First-principles data

| Compound | Space group | Case | Method | Remark | Result | experiment |
|---|---|---|---|---|---|---|
| Ga2AlP2As | P3m1 | +3.6% biaxial strain in the (0001) plane, other dimensions held | HSE | - | computed band gap 1.69 eV | - |
| KBeAs | No. 187 | - | LDA | - | V/N 21.2 A^3/atom | - |
| NaGaS2 | No. 122 | on the lattice of AgGaS2 | r²SCAN | without LO-TO splitting | ω_max(Γ) 390 cm^-1 | - |
| Nb3SnS7Se | No. 156 | - | r²SCAN | doubtful: it includes the strain energy of another functional's geometry | formation energy -0.91 eV atom⁻¹ | - |
| YC2 (yttrium dicarbide) | No. 69 | - | optPBE-vdW | - | density of states N(E) averaged over approximately EF ± 0.4 eV 0.273 states/eV per atom | - |
| Cs2HgIBr3 | No. 71 | - | GGA-PBEsol | without LO-TO splitting | ω_max(Γ) 133 cm^-1 | - |
| ordered In0.8Al0.2Sb0.6P0.4 | No. 8 | +1% biaxial strain in the (001) plane, other dimensions held | GGA-PBEsol | - | strain-induced change in total energy 2.070 meV/atom; mean in-plane stress (negative in compression) 1.109 GPa | - |
| Ba2AuSb | Fm-3m | - | PBEsol+D3(BJ) | - | minimum optical phonon frequency ω_min at the Γ point (imaginary modes negative) 48.62 cm^-1 | - |
| TaPd5 | No. 65 | +0.8% biaxial strain in the (010) plane | GAM | - | density of states N(E) averaged over approximately EF ± 0.2 eV 0.562 states/eV per atom; strain-induced change in total energy 1.226 meV/atom; mean in-plane stress (negative in compression) 1.570 GPa | - |
| beta-cristobalite silicon dioxide | No. 122 | - | evGW0@r²SCAN | - | computed lowest direct bandgap 9.494 eV | SiO2 (P42/mnm): optical gap = 8.75 eV (single crystal, 290 K, optical absorption threshold) |
| TiCr2CN2 | No. 156 | - | GGA-PBEsol | - | bulk modulus K 333 GPa | - |
| WRu3Ga2 | No. 123 | - | PET-MAD-S 1.6 (machine-learned potential) | - | V/N 13.9 A^3/atom | - |